DFT results

CoNiSn$_2$ in Pmm2, no. 25 by PBEsol => magnetic moment per atom 0.10 μB/atom
Ag$_6$TiCr$_2$F$_{18}$ in P$\bar{3}$m1, no. 164 by r2SCAN => magnetic moment per atom 0.15 μB/atom
CaCu5-type LaNi$_5$ in P6/mmm, no. 191 by r2SCAN => magnetic moment per atom 0.27 μB/atom
CaMnPt$_6$Al$_3$ in P6$_3$/mmc, no. 194 by PBE => magnetic moment per atom 0.00 μB/atom
C14 Be2Fe in P63/mmc by PW91 => magnetic moment per atom 0.57 μB/atom [measured: saturation moment per atom 0.65 μB (magnetization)]
CoPd2Ni3 in Amm2, -3.6% biaxial strain in the (001) plane, other dimensions held by PBE => magnetic moment per atom 0.72 μB/atom
VWSe4 in P-6m2 by PBE+D3(BJ) => magnetic moment per atom 0.14 μB/atom
Sr$_2$TiRuO$_6$ in P4/mmm, no. 123, (100)-plane biaxial strain: -1.2% by PBEsol => magnetic moment per atom 0.05 μB/atom
C14 Laves phase NbFe$_2$ in P6$_3$/mmc, no. 194 by TPSS => magnetic moment per atom 0.84 μB/atom
Fe$_2$CoNi in P4/mmm, no. 123, (001)-plane biaxial strain: +0.5% by PBEsol => magnetic moment per atom 1.63 μB/atom
Zr$_2$Fe$_3$Ge in P6$_3$/mmc, no. 194, (0001)-plane biaxial strain: -3.6% by LDA => magnetic moment per atom 0.59 μB/atom
CaMnO$_2$ in C2/m, no. 12 by PBE+U => magnetic moment per atom 0.00 μB/atom
Mn2CoCuSb2 in R3m by PBEsol => magnetic moment per atom 1.33 μB/atom
CoAu$_3$AgCd$_3$ in P4mm, no. 99 by PBEsol => magnetic moment per atom 0.17 μB/atom
MoFeNi$_2$ in Pmmm, no. 47 by PBEsol => magnetic moment per atom 0.00 μB/atom
Li$_2$NiMn$_3$O$_8$ in R$\bar{3}$m, no. 166 by r2SCAN => magnetic moment per atom 0.00 μB/atom [measured: LiNi0.5Mn1.5O4 (cation-ordered cubic spinel, P4332): saturation moment per atom 0.4571 μB (powder, 2 K, VSM magnetization isotherm)]
Sr$_2$TiCoO$_6$ in P4/mmm, no. 123 by LDA (remark: doubtful: the k-mesh, or the interpolation on it, may be too coarse) => magnetic moment per atom 0.16 μB/atom
BiMnPbO5 in C2/m by PBE+U => magnetic moment per atom 0.25 μB/atom
LaAgV2O6 in P4/mmm by PBEsol => magnetic moment per atom 0.16 μB/atom
ZrMoMn2Ru4 in R-3m, +1.5% biaxial strain in the (0001) plane by PBEsol => magnetic moment per atom 1.00 μB/atom
CdCl2-type NiI$_2$ by WC (remark: not the ground state) => magnetic moment per atom 0.67 μB/atom
DyBi2O4Br in P4/mmm, on the lattice of DyBi2O4Cl by rSCAN => magnetic moment per atom 0.63 μB/atom
Sr$_2$LuCr$_3$O$_8$ in P4/mmm, no. 123 by r2SCAN => magnetic moment per atom 0.00 μB/atom
CrNbO$_4$ in Pmn2$_1$, no. 31 by AM05 => magnetic moment per atom 0.49 μB/atom
2H-BaMnO3 in P63/mmc, spins ferromagnetic by r2SCAN => magnetic moment per atom 0.60 μB/atom
RbCuScN$_2$ in P$\bar{4}$m2, no. 115, uniaxially strained by +3% along [100] by r2SCAN => magnetic moment per atom 0.18 μB/atom
LuCoSi$_2$O$_7$ in Cmme, no. 67 by r2SCAN => magnetic moment per atom 0.00 μB/atom
VSnSe4 in P-3m1, on the lattice of VSnS4 by LDA => magnetic moment per atom 0.09 μB/atom
tetrataenite (FeNi), (001)-plane biaxial strain: +2% by rSCAN => magnetic moment per atom 1.78 μB/atom [measured: unstrained FeNi (alloy, Fm-3m): saturation moment per atom 1.64 μB (magnetic induction)]
Ni$_5$Pd$_3$ in I4/mmm, no. 139 by LDA => magnetic moment per atom 0.56 μB/atom
CaFe$_2$S$_4$ in I4$_1$/amd, no. 141, at 9 GPa by r2SCAN => magnetic moment per atom 0.00 μB/atom
Ni2PdSn in F-43m, on the lattice of Ni2CuSn by WC => magnetic moment per atom 0.00 μB/atom